First-principles data

formula; symmetry; system; functional; remark; result; measured
Co2CrSi; Fm-3m; neutral Cr-on-Co antisite, 32-atom cell; LDA; doubtful; "density of states within about 0.4 eV of the Fermi energy 0.809 states/eV per atom; spin polarization near the Fermi level 48.62 %; total spin moment m_s of the cell 28.89 μ_B; maximum atom-resolved spin moment 1.844 μ_B"; -
ZrTiVN₃; P3m1, No. 156; -; r2SCAN; -; atomic volume 10.0 Å3/atom; -
AlGa₅Se₃S₃; -; neutral gallium vacancy defect (next to 1 Al, 2 S and 1 Se) in a sheet, 36 atoms per supercell, pure elements as reference; SevenNet-l3i5 (machine-learned potential); -; defect formation energy 1.83 eV; -
Sb4S3Te3; Cm; sheet, 1 layer; r²SCAN+D3(BJ)-ATM; doubtful; EA 4.83 eV; -
thortveitite-type Mg₂As₂O₇; -; -; MACE-MPA-0 (machine-learned potential); -; E_form -2.01 eV per atom; -
TaW₃S₈; Pmm2, No. 25; neutral tungsten vacancy defect (site 3 of 3), 24 atoms per supercell, pure elements as reference; SevenNet-0 (machine-learned potential); doubtful: it includes the strain energy of another functional's geometry; defect formation energy 4.29 eV; -
Hf₄WC₅; R3̄m, No. 166; -; r2SCAN; -; density of states within about 0.4 eV of the Fermi energy 0.188 states/eV per atom; -
W₂As₃; C2/m, No. 12; neutral tungsten vacancy defect (8-fold site), 30 atoms/cell; PBEsol; -; "avg. 1NN radial relaxation around the defect (+ outward, − inward) -0.088 angstrom; largest atomic shift in the host crystal 0.171 angstrom"; -
NbC; -; (001) thin film, thickness ~9 Å, In replacing the outermost Nb atoms; PBEsol; -; density of states within about 0.2 eV of the Fermi energy 0.324 states/eV per atom; -
ScPO₄; I4̄, No. 82; -; MACE-MPA-0 (machine-learned potential); -; E_form -3.00 eV per atom; -
Ga₆P₅As; C2, No. 5; (1 0 0) surface plane, 5.9 Å slab; PBE; -; surface energy per unit area 0.78 J/m²; -
rutile TiO2; P42/mnm; (001) surface, 8.8 Å film; PBEsol; -; "mean nearest-neighbor separation 1.798 angstrom; distance between the top and bottom atomic planes of the slab 7.568 angstrom; shortest interatomic contact 1.768 angstrom"; -
double perovskite Cs₂AgInF₆; -; substitutional oxygen on the fluorine site, with 16.7% oxygen; vdW-DF2; -; "total spin moment m_s of the cell 0.999 μ_B; maximum atom-resolved spin moment 0.482 μ_B"; -
In₂Ga₄Al₆As₃P₉; P1, No. 1; -; GFN1-xTB (tight binding); -; "polycrystalline transverse sound velocity 2.914 km/s; elastic Debye temperature θ_D 343.3 K"; -
3R-MoSe₂; -; 2D form, 4L; LDA; -; electron band mass 0.64 m₀; -
A15 Mo₃Ga; -; substitutional lead on the gallium site, 1 of 8 replaced; AM05; -; density of states within about 0.4 eV of the Fermi energy 0.479 states/eV per atom; -
rutile-type RuO₂; -; substitutional bismuth on the ruthenium site, with 25% bismuth; AM05; -; density of states within about 0.4 eV of the Fermi energy 0.643 states/eV per atom; -
PtS2; P-3m1; sheet, 1 layer; r2SCAN; -; electron band mass 0.39 m₀; -
ordered Sc₀.₅In₀.₅N; Pmmn, No. 59; (0 1 0) surface plane, 4.6 Å slab; PBEsol; -; ionization potential 4.18 eV; -
CdZnTe2; P3m1; In substituting for Cd (site 1 of 2), 1 in 8; PBEsol; -; substitution energy E_sub 0.95 eV; -
Mo3InTe3; P63/m; -; PET-OMAD-S (machine-learned potential); -; "Voigt–Reuss–Hill shear modulus 23.37 GPa; Young's modulus (Voigt–Reuss–Hill average) 58.00 GPa; elastic modulus C11 46.51 GPa; elastic modulus C12 19.56 GPa; elastic modulus C13 18.82 GPa; elastic modulus C33 176.7 GPa"; -
YNbO₄; P2₁, No. 4; (1 0 0) surface plane, 10.2 Å slab; HSE06@PBE; -; theoretical smallest valence-to-conduction band gap at the same k-point 4.660 eV; bulk YNbO4 (monoclinic fergusonite, C2/c): band gap = 4.55 eV (powder, UV-vis diffuse reflectance)
SbNbS4; P2/m; sheet, 1 layer; r²SCAN+D3(BJ)-ATM+SOC; -; electron work function 5.68 eV; -
Au₃Ag₂; Immm, No. 71; (0 0 1) surface plane, 7.2 Å slab; PBEsol; -; electron work function 4.40 eV; -